Computed values

| compound | symmetry | system | experimental value | method | E_vac − EF [eV] |
|---|---|---|---|---|---|
| Mg5In3 (110) | Fmmm, No. 69 | - | - | r2SCAN+rVV10 | 3.82 |
| Nb3W (331) | Fm-3m, No. 225 | - | - | r2SCAN | 4.17 |
| SmPtGa | Pnma | (210) surface | - | r2SCAN | 3.48 |
| D019 Fe3Ga (0001) | - | - | - | r2SCAN | 4.80 |
| Pt | Fm-3m | (110) surface | work function 5.4 eV ((110) face) | r2SCAN | 5.47 |
| YRu2SiC (112) | Cmcm, No. 63 | - | - | r2SCAN | 4.12 |
| Sr2Cd6In (001) | Cmcm, No. 63 | - | - | r2SCAN | 3.78 |
| BaCuSn2 | Cmcm | (150) surface | - | r2SCAN+rVV10 | 3.58 |
| Ag8In (211) | I4/mmm, No. 139 | - | - | r2SCAN | 4.13 |
| Cu8Ge (301) | I4/mmm, No. 139 | - | - | r2SCAN | 4.87 |
| Fe5Co4Ge | C2/m | (010) surface | - | r2SCAN | 4.80 |
| BaZn3Al2 (001) | Cmcm, No. 63 | - | - | r2SCAN+rVV10 | 3.82 |
| Ta5S2 (001) | I4/mmm, No. 139 | - | - | r2SCAN+rVV10 | 3.97 |
| Hf2ZrGe2 (310) | P4/mbm, No. 127 | - | - | r2SCAN | 3.89 |
| antiperovskite Tm3InN (111) | - | - | - | r2SCAN | 4.05 |
| Co5Ga6 (011) | Immm, No. 71 | - | - | r2SCAN | 4.15 |